Compound, Space group, System, Method, Remark, Result, experiment
germanane (GeH), P3̄m1, "freestanding sheet, 1 layer", LDA, -, mean electron effective mass 0.06 electron masses, -
Cs3Rb3Cl3IBr2, Cmm2, "neutral Cl vacancy (next to 2 Br, 4 Cl, 4 Cs and 4 Rb), 36-atom cell, from the pure elements", r2SCAN, doubtful: it includes the strain energy of another functional's geometry, formation energy 4.90 eV, -
rutile TiO2, P42/mnm, -, PBE, -, volume 10.7 Å³ per atom, volume = 10.40 Å³/atom (diffraction)
t-Te(0001), -, 4.0 Å film, PET-OMat-S (machine-learned potential), -, surface energy 0.31 J/m², -
TaW3, Fm-3m, "neutral W-on-Ta antisite, 32-atom cell", PBEsol, -, density of states within about 0.4 eV of the Fermi level 0.390 states/eV per atom, -
NbNiSi, F-43m, "Ti substituting for Nb, 1 in 8", PBE, -, substitution energy -1.32 eV, -
WMoTe4, Pmn21, "sheet, 1 layer", rVV10, -, work function 4.55 eV, -
B₄YZr, Immm, -, PBE, -, density 5.561 g/cm³; mean distance to the nearest neighbour 2.114 Å; lattice constant a 3.226 Å; lattice constant b 5.600 Å; lattice constant c 7.386 Å; mean distance from Y to its 12 nearest neighbours 2.627 Å, -
CdO₂Zn(110), P4/mmm, 6.8 Å film, r2SCAN, -, electron affinity 4.39 eV, -
Ta₂Te, P4/nmm, "freestanding sheet, 2 layers", rev-vdW-DF2, -, cleavage energy 0.51 J/m², -
BiLi₃, -, "thin film exposing the (0001) face, about 8 Å thick, with K for the outermost Li", PBE, -, work function 1.78 eV, -
In₂SSe, P3̄m1, "freestanding sheet, 2 layers", r2SCAN+D4, -, theoretical smallest direct gap 1.670 eV, -
AsPRu(100), Pmn2₁, 4.4 Å film, PBEsol, -, mean distance to the nearest neighbour 2.305 Å; distance between the film's outermost nuclei 2.805 Å; shortest distance between two atoms 2.248 Å, -
AgAl₂Ti(110), P4/mmm, 4.1 Å film, PBE, doubtful: it includes the strain energy of another functional's geometry, surface energy 1.25 J/m², -
As₃Ga₅P₂(112̄0), R3m, 8.0 Å film, r2SCAN, -, electron affinity 3.96 eV, -
bcc Mo, -, -, LDA, -, density of states within about 0.2 eV of the Fermi level 0.600 states/eV per atom; mean Fermi velocity 8.194 10⁵ m/s, -
BInP₂(112̄0), P3m1, 5.5 Å film, PBE, -, work function 4.94 eV, -
wurtzite AsIn(101̄0), -, 11.3 Å film, PBE, -, ionization potential 4.88 eV, AsIn (F-43m): ionisation energy = 5.31 eV (photothreshold)
Al₂GaInO₆, Cm, -, HSE06, -, theoretical band gap 4.65 eV, -
YScTa2O8, P2, -, MACE-MPA-0 (machine-learned potential), -, volume 12.6 Å³ per atom, -
Al₂As₂In₃Sb₃, Imm2, -, PET-MAD-S 1.6 (machine-learned potential), -, shear modulus (Hill average) 25.84 GPa; Young's modulus (Hill average) 66.49 GPa; Poisson's ratio (Hill average) 0.286; Vickers hardness (empirical estimate) 3.902 GPa; longitudinal speed of sound in a polycrystal 4.121 km/s; transverse speed of sound in a polycrystal 2.254 km/s, -
AlCdInO₄, R3m, -, PW91, doubtful: it includes the strain energy of another functional's geometry, formation energy -1.89 eV per atom, -
CN₂Ta₃(010), Ama2, 9.1 Å film, PBE, -, density of states within about 0.2 eV of the Fermi level 0.482 states/eV per atom, -
HfS₂Se₂Zr, -, freestanding sheet, r2SCAN, -, electron affinity 5.19 eV, -
Ag₂AlSc, Fm3̄m, "neutral vacancy on the Sc sublattice, 32-atom cell, from the pure elements", PBE, doubtful: it includes the strain energy of another functional's geometry, formation energy 1.21 eV, -
AlInS₃, R32, "Sn incorporated on the In sublattice, 1 in 6", PET-OMat-S (machine-learned potential), -, substitution energy 0.77 eV, -
Al₄Cu, I4/mmm, "Ni incorporated on the Cu sublattice, 1 in 5", PBE, -, density of states within about 0.4 eV of the Fermi level 0.329 states/eV per atom, -
CHf₂N, R3̄m, -, revTPSS, -, density of states within about 0.4 eV of the Fermi level 0.215 states/eV per atom, -
CoSe, P4/nmm, "freestanding sheet, 2 layers", LDA, "doubtful: the average over energy may be far from the value at the Fermi level itself, and can even change the other way", density of states within about 0.2 eV of the Fermi level 1.154 states/eV per atom, -
Ga3Al2As5, Cm, "(010) surface, 4.0 Å film", PBEsol, -, theoretical smallest direct gap 1.798 eV, "Al0.40Ga0.60As (alloy, F-43m): band gap = 1.92 eV (film, 296 K, band-edge photoluminescence peak energy, composition by AES)"
alpha-quartz SiO2, P3221, "(0001) surface, 9.1 Å film", HSE06@PBE, -, electron affinity 4.11 eV, "SiO2 (amorphous): electron affinity = 0.9 eV (300 K, approximate)"
AgAlSb₂Se₅, P3m1, "freestanding sheet, 1 layer", rev-vdW-DF2, doubtful, work function 4.25 eV, -